RPBE gives GaP (110) (11.5 Å film) an electron affinity of 4.0 eV. Measurements on it find an electron affinity of 3.74 eV ((110) face, photoemission ionisation energy less the band gap).